## PbS2O8 (space group C2/m)
DFT-r2SCAN results
electron band mass: 1.10 mₑ

## LaB4C4 (space group P-6m2)
PBEsol+D3(BJ) results
E_form: -0.02 eV/atom

## Sn2Se (space group P63/mmc)
HSEsol results
remark: doubtful
D(E) averaged from about 0.2 eV below to about 0.2 eV above EF: 0.402 states/eV per atom

## C12H9NOS2 (space group P21/c)
r²SCAN+D3(BJ) results
longest H–X distance (X = first-shell neighbor): 1.091 Å

## Ca2Zr2N5 (space group P4/mmm)
DFT-r2SCAN results
E_form: -0.97 eV/atom

## Cu2ZnSnS4 (space group Pmn21), biaxial ε∥ = +2.4%, (010) plane
DFT-r2SCAN results
cell volume per atom: 20.4 Å3/atom
measured: unstrained Cu2ZnSnS4 (I-4): volume = 20.02 Å³/atom (293 K, diffraction)

## XeF4 (space group I4/m), shear strain of +1.5% between the [001] and [110] directions
rVV10 results
strain energy: 0.057 meV atom⁻¹
tangential stress: 0.078 GPa

## C24H16 (space group P21), under 4 GPa
HISS results
electron band mass: 1.62 mₑ